First-principles data

crystal; space group; system; theory; remark; result; observed
NbTaS2Se2; No. 156; +3% biaxial strain in the (0001) plane; PBE+D3(BJ); -; perpendicular strain ε⊥ along the (0001) normal -1.693 %; -
BiTeI; -; 2D form, +1% biaxial strain in its plane; BLYP; -; computed Eg 1.39 eV; -
YFeO3; Pm-3m; -; DFT-PBE; -; "electronic DOS in a window of about ±0.2 eV centered on the Fermi energy 0.490 states/eV per atom; DOS spin polarization near EF -66.84 %; highest spin magnetic moment among all atomic sites 2.218 μB; arithmetic mean of the Voigt and Reuss shear moduli 68.17 GPa; E_Hill 179.4 GPa; elastic stiffness c11 268.6 GPa"; -
cubic perovskite RbMgF3; No. 221; -; DFT-PBEsol; -; cell volume per atom 13.4 Å³/atom; -
TiW2NbO8; Pmmm; -; DFT-r2SCAN; -; first-shell W bond distance (max.) 2.055 angstrom; -
CaPrMn2O6; Pmn21; -; PBE+U; -; "unit-cell parameter a 7.674 angstrom; b lattice parameter 5.532 angstrom; c-axis lattice parameter 5.457 angstrom"; -
MgZnGe2O6; R3; -; DFT-PBEsol; -; formation energy per atom -1.95 eV per atom; -
diaspore (HAlO2); No. 62; -; PBE+D3(BJ); -; cell volume per atom 7.4 Å³/atom; volume 7.38 Å³/atom (diffraction)
WTe2; -; sheet, -1.5% biaxial strain in its plane; HSE06@PBE; doubtful: the step to a band edge, which was taken from another method's bands, may not hold here; electron affinity 3.12 eV; -
Li2MnV3O8; R3m; -; MACE-MPA-0 (machine-learned potential); -; incompressibility 127 GPa; -
Hf5Zr2N7; No. 12; -1% biaxial strain in the (010) plane; DFT-PBE; -; computed Eg 0.00 eV; -
Pb2NBr; R-3m; -; DFT-r2SCAN; -; "mass density 8.846 g/cm3; average nearest-neighbor distance ⟨dNN⟩ 2.761 angstrom; unit-cell parameter a 3.805 angstrom; c-axis lattice parameter 22.83 angstrom; avg. NN distance at the Br site (6 neighbors) 3.280 angstrom"; -
βII-Li3VO4; -; +0.75% biaxial strain in the (001) plane; DFT-PBEsol; without LO-TO splitting; highest optical phonon frequency at Γ 841 cm^-1; unstrained Li3VO4 (Pmn21): highest zone-centre phonon 884 cm⁻¹ (powder, infrared absorption)
cubic GaAs; -; -; vdW-DF-cx; without LO-TO splitting; highest optical phonon frequency at Γ 262 cm^-1; highest zone-centre phonon 268.2 cm⁻¹ (far-infrared ellipsometry)
Hg3S2Se; No. 164; -; DFT-PBE; doubtful; formation energy per atom 0.03 eV per atom; -
marcasite-type OsSb2; -; -; DFT-PBE; -; "mass density 10.90 g/cm3; average nearest-neighbor distance ⟨dNN⟩ 2.653 angstrom; unit-cell parameter a 6.011 angstrom; b lattice parameter 6.759 angstrom; c-axis lattice parameter 3.253 angstrom; avg. NN distance at the Sb site (4 neighbors) 2.736 angstrom"; density 11.31 g/cm³ (loellingite), a = 5.941, b = 6.687, c = 3.211 Å (diffraction, on the paper's own axes)
GeBiSbTe4; No. 119; -; DFT-PBEsol; -; "unit-cell parameter a 6.077 angstrom; c-axis lattice parameter 12.04 angstrom; mass density 6.824 g/cm3; average nearest-neighbor distance ⟨dNN⟩ 2.986 angstrom"; -
sphalerite-type ZnTe; -; -; DFT-r2SCAN; -; "arithmetic mean of the Voigt and Reuss shear moduli 25.38 GPa; E_Hill 65.18 GPa; elastic stiffness c11 73.08 GPa; elastic stiffness c12 38.86 GPa; elastic stiffness c44 33.07 GPa"; shear modulus 23.5 GPa, Young's modulus 61.3 GPa (bulk sample, nanoindentation), C11 71.34 GPa (cubic, single crystal, 298 K), C12 40.9 GPa (cubic), C44 31.15 GPa (cubic, single crystal, 298 K, constant E)
Li2PbO3; Cmc21; on the lattice of Li2GeO3; HSE06@PBE; -; computed Eg 2.36 eV; -
Cu2Mn2AsBi; P4mm; -; SevenNet-l3i5 (machine-learned potential); -; incompressibility 53 GPa; -
TiVSi4; Amm2; -; DFT-PBE; -; cell volume per atom 13.8 Å³/atom; -
MgCdZn2S4; No. 156; -3% uniaxial strain along [0001], other dimensions held; DFT-PBEsol; -; computed Eg 1.59 eV; -
Ba3HfTi2O9; P4mm; -; HSEsol; -; computed Eg 3.04 eV; -
Ba3Al2Pb2; No. 71; -; rVV10; -; electronic DOS in a window of about ±0.2 eV centered on the Fermi energy 0.387 states/eV per atom; -